MoAl₃ (Fmmm, orthorhombic) | r2SCAN meta-GGA | volume 14.9 Å³ per atom [expt.: MoAl3 (Cm): volume 15.11 Å³/atom (diffraction)]
LaBiO2Te (I4mm) | DFT-LDA | mean electron effective mass 0.17 electron masses